Ta3AlC2 [P63/mmc], +1.5% uniaxial strain along [0001] by GGA-PBEsol -> cell volume per atom 13.2 Å³ per atom [experiment: unstrained Ta3AlC2 (P63/mmc): volume = 13.18 Å³/atom (293 K, diffraction)]
Hg2SnSiAs4 [I-4, No. 82] by SG4 -> calculated band gap 0.00 eV
Ba2CdO3 [Immm, No. 71] by r²SCAN -> cell volume per atom 18.2 Å³ per atom
B2NP [I-42d, No. 122], at 6 GPa by GGA-PBEsol -> cell volume per atom 8.3 Å³ per atom
TaRuFeZn [F-43m, No. 216] by LAK -> calculated band gap 0.00 eV
Sn2ZnO3 [P21/m] by r²SCAN (remark: doubtful) -> hole effective mass mh* harmonically averaged over directions 2.307 m₀
MgCd3SeTe3 [Amm2, No. 38] by MACE-MPA-0 (machine-learned potential) -> Hill-averaged shear modulus GH 12.52 GPa, E_VRH 33.57 GPa, Poisson's ratio (Voigt–Reuss–Hill average) 0.341, polycrystalline longitudinal sound velocity 3.233 km/s, polycrystalline transverse sound velocity 1.589 km/s, Debye temperature derived from elastic moduli 163.3 K
Fe3GaAl2 [P4/mmm, No. 123], -1.2% biaxial strain in the (001) plane by PET-OMat-S (machine-learned potential) -> total energy per atom referenced to zero strain 1.754 meV per atom, mean in-plane stress σ∥ (positive = tensile) -1.994 GPa
CaSrZnN2 [I4mm, No. 107] by PBE0 -> calculated band gap 2.33 eV
BaSrZnSb2 [Cmc21, No. 36] by HSE -> ΔEf -1.00 eV atom⁻¹
LuSi [Cmcm], on the lattice of HfSi by HSE (remark: doubtful) -> average Fermi velocity 5.555 10⁵ m/s
NiCuTe [F-43m], at 10 GPa by HSE -> lowest zone-centre optic mode frequency (negative when imaginary) 143.0 cm⁻¹